Within rev-vdW-DF2, the (11-20) surface plane of NbAu2 (#191) (9.2 Å film) is found to have a density of states N(E) averaged over approximately EF ± 0.2 eV of 1.006 states/eV per atom.
Within SevenNet-l3i5 (machine-learned potential), the (11-20) surface plane of SrCuO6I (#149) (10.3 Å film) is found to have a γ_surf of 0.82 J/m².
Within r2SCAN, the (001) surface plane of CaMnF6 (#225) (12.1 Å film) is found to have a γ_surf of 0.34 J/m².
Within LDA, the (0001) surface plane of Fe4Co3 (#166) (17.0 Å film) (remark: doubtful: it includes the strain energy of another functional's geometry) is found to have a γ_surf of 2.97 J/m².
Within HSE06, K2PdNiH6 (P-3m1) (remark: doubtful) is found to have a calculated min. direct gap of 0.300 eV.
The (10-10) surface of Ti6PtTe2 (P-62m) (18.7 Å film) was studied in PBEsol, where its work function equals 3.81 eV.
A neutral Ni self-interstitial (Ni_i) in SrNiSi (#129) (24-atom cell) was studied in AM05, where its density of states N(E) averaged over approximately EF ± 0.4 eV equals 0.638 states/eV per atom.
Within TM, Pt on the Fe site (Pt_Fe) (next to 8 Fe) in D03 Fe3Ge (16.7% Pt) is found to have a density of states N(E) averaged over approximately EF ± 0.4 eV of 0.685 states/eV per atom, a degree of spin polarisation around EF of -24.74 %, a total spin magnetic moment of the cell of 11.34 μB and a largest on-site spin moment of 2.337 μB.
H substituting for O in zircon-type LuVO4 (I41/amd) (1 in 24) was studied in N12, where its total spin magnetic moment of the cell equals 1 μB and its largest on-site spin moment equals 0.806 μB.
Within r2SCAN, the (110) surface of La5Cu4Zn (P4/mmm) (7.6 Å film) is found to have a γ_surf of 0.87 J/m².
The (110) surface of UAu2Al2 (Cmme) (4.3 Å film) was studied in r2SCAN (remark: not the ground state; doubtful: this method may have relaxed the cell to another structure than the given one), where its γ_surf equals 1.28 J/m².
The (110) surface plane of Ag2BiSbSe4 (#74) (5.7 Å film) was studied in HSE06, where its VBM depth below vacuum equals 5.03 eV.
TaWSSe3 (#187) was studied in r2SCAN+rVV10, where its lattice constant a equals 3.343 Å and its c-axis length equals 25.74 Å.
Within r2SCAN+SOC, Ta3NbPt8 (#71) (remark: doubtful: it includes the strain energy of another functional's geometry) is found to have an E_mix (ref. TaPt2 and NbPt2, both I4/mmm) of 0.131 meV per atom.
Ag substituting for Pt (next to 2 Al, 4 Pt, 4 Sc and 1 Si) in Sc2Pt4AlSi (Amm2) (1 in 24) was studied in HSE06, where its density of states N(E) averaged over approximately EF ± 0.4 eV equals 0.230 states/eV per atom.
Pb on the Al site (Pb_Al) in Y2ScAlN4 (#82) (1 in 4) was studied in r2SCAN, where its lattice constant a equals 5.071 Å, its c-axis length equals 9.710 Å, its ⟨d⟩ from the doped site to its 4 NNs equals 2.327 Å and its per-atom volume change ΔV/V0 equals 3.889 %.
Within HSE06, the (001) surface plane of Sc4O5 (#87) (8.6 Å film) is found to have a density of states N(E) averaged over approximately EF ± 0.2 eV of 0.283 states/eV per atom.
Within HSE06, a nanosheet of Mn2SSe2 (#166) (1 layer) is found to have a magnetic moment per atom of 1.60 Bohr magnetons per atom.
Ge2TeSe (#123) was studied in rev-vdW-DF2, where its cell volume per atom equals 24.7 Å3/atom.
Within HSE03, the (100) surface plane of Hf2TaNbGe2 (#71) (7.6 Å film) is found to have a calculated energy gap of 0.00 eV.
The (100) surface plane of Fe3Ni2 (#53) (8.0 Å film) was studied in BEEF-vdW (remark: doubtful: it includes the strain energy of another functional's geometry), where its γ_surf equals 2.13 J/m².
Within HSE06, a neutral As vacancy (V_As) in Y3AsTe2 (#164) (54-atom cell) is found to have a density of states N(E) averaged over approximately EF ± 0.4 eV of 0.424 states/eV per atom.
cobalt monoboride (#141) was studied in r2SCAN+rVV10, where its cell volume per atom equals 7.6 Å3/atom. When CoB (Pnma) is measured, the volume is 7.86 Å³/atom (diffraction).
Within HSE06, the (001) surface of CoCu2Al8 (C2/m) (5.0 Å film) (remark: doubtful: it includes the strain energy of another functional's geometry) is found to have a γ_surf of 1.07 J/m².
Sc4GeS3 (I4/mmm) was studied in r2SCAN, where its density of states N(E) averaged over approximately EF ± 0.2 eV equals 0.370 states/eV per atom.
The (100) surface of Pd2Al (Pnma) (10.8 Å film) was studied in HSE06, where its density of states N(E) averaged over approximately EF ± 0.2 eV equals 0.299 states/eV per atom.
A neutral Al-on-Ti antisite (Al_Ti) (next to 1 Ag, 5 Al, 6 Cu and 4 Ti) in Ti4AgCu3Al4 (#38) (36-atom cell, from the pure elements) was studied in vdW-DF (remark: doubtful: it includes the strain energy of another functional's geometry), where its defect formation enthalpy ΔHf equals 0.40 eV.
TaNbInC (P-6m2) was studied in HSE12s, where its density of states N(E) averaged over approximately EF ± 0.4 eV equals 0.353 states/eV per atom.
Within r2SCAN, a neutral O vacancy in BaOsTeO6 (P312) (27-atom cell) is found to have a mean radial displacement of the defect's first coordination shell (positive outward) of -0.089 Å and a max. displacement of host atoms of 0.359 Å.
Within r2SCAN+D3(BJ), a neutral S interstitial in TaW3S2Se6 (P-6m2) (48-atom cell) is found to have a max. displacement of host atoms of 1.522 Å.
Within r2SCAN, the (100) surface of FeB (Cmcm) (8.5 Å film) is found to have a magnetic moment per atom of 0.95 Bohr magnetons per atom.
Within rMS-RPBEl, Cd2MnHgTe4 (#25) is found to have a largest on-site spin moment of 4.349 μB.